Computed values

Within PET-MAD-S 1.6 (machine-learned potential), the Mg-Sc-Au compound MgScAu2 (space group P4/mmm) is found to have an energy of formation of -0.74 eV per atom. the lutetium gallium aluminum oxide LuGa2AlO6 (space group R-3) was studied in MACE-MPA-0 (machine-learned potential), where its elastic constant C44 equals 62.46 GPa, its Poisson's ratio (Hill average) equals 0.273, its longitudinal speed of sound in a polycrystal equals 6.444 km/s, its transverse speed of sound in a polycrystal equals 3.603 km/s and its elastic Debye temperature equals 537.6 K. Within PBEsol, the potassium barium cadmium oxide K2BaCd2O4 (space group C2/m) (remark: doubtful) is found to have a hole mass (harmonic mean over directions) of 2.332 m_e. Within OFR2, Hf2Ti2CN (space group Cmmm) is found to have a density of states within about 0.2 eV of the Fermi level of 0.508 states/eV per atom. Within HSE06, A15 Mo3Ga (space group Pm-3n) is found to have a calculated band gap of 0.00 eV. In the lab, it shows a band gap of 0 eV (a metal, no gap). Within r2SCAN, vacancy-ordered double perovskite Rb2PtCl6 is found to have a calculated band gap of 2.12 eV. SiGe (space group P-3m1) ((0001)-plane biaxial strain: +1.5%) was studied in r2SCAN, where its energy relative to the unstrained cell equals 6.094 meV/atom and its mean in-plane stress, positive in tension equals 3.082 GPa. Within HSE06, Cd2ZnS2Te (space group P3m1) is found to have a calculated band gap of 0.54 eV. Within rSCAN, alpha-BeO (under uniaxial strain of -2.25% in the [0001] direction) is found to have a calculated smallest direct gap of 8.470 eV. As measured, unstrained BeO (P63mc) has a band gap of 10.59 eV (ground-state structure, not zinc-blende). Ti2Pt2SnSi (space group P-4m2) was studied in r2SCAN, where its hole mass (harmonic mean over directions) equals 0.708 m_e. Within revPBE0, the indium gallium arsenide InGa5As6 (space group P3m1) is found to have a calculated band gap of 1.45 eV. Within PBEsol, KGaPH (space group P3m1) is found to have a volume of 19.5 Å³ per atom.